Computed values

| crystal | space group | functional | result | observed |
|---|---|---|---|---|
| C15 TaCo2 | Fd-3m | BEEF-vdW | lattice constant a 6.748 Å | a = 6.761 Å (C15, 298 K) |
| beryllium telluride (BeTe) | F-43m | B3LYP | calculated band gap 3.41 eV | band gap 2.8 eV |
| cubic perovskite thallium manganese trichloride | - | optB86b-vdW | formation energy -1.24 eV per atom | - |
| CdI2-type cobaltous bromide | - | hybrid DFT (HSE06) | formation energy -0.98 eV per atom | formation enthalpy -220.9 kJ/mol (C6, 298 K) |
| RbSc(SeO3)2 | P63mc | vdW-DF2 | calculated least direct gap 3.87 eV | optical gap 4.9 eV (298 K, UV-vis diffuse reflectance) |
| scheelite-type BaWO4 | I41/a | PBE+U | isotropic shear modulus 23.8 GPa; isotropic Young's modulus 62.4 GPa; isotropic Poisson's ratio 0.312; elastic constant C11 88.4 GPa; elastic constant C12 47.2 GPa; elastic constant C13 38.1 GPa | - |
| rock-salt silver monobromide | - | PBE+D3 | elastic constant C33 73.2 GPa; elastic constant C44 6.4 GPa; elastic constant C66 6.4 GPa | C44 7.2 GPa (300 K) |
| zircon-type bismuth vanadium tetraoxide | - | vdW-DF3-opt2 | volume 14.4 Å³ per atom | volume 14.63 Å³/atom (diffraction) |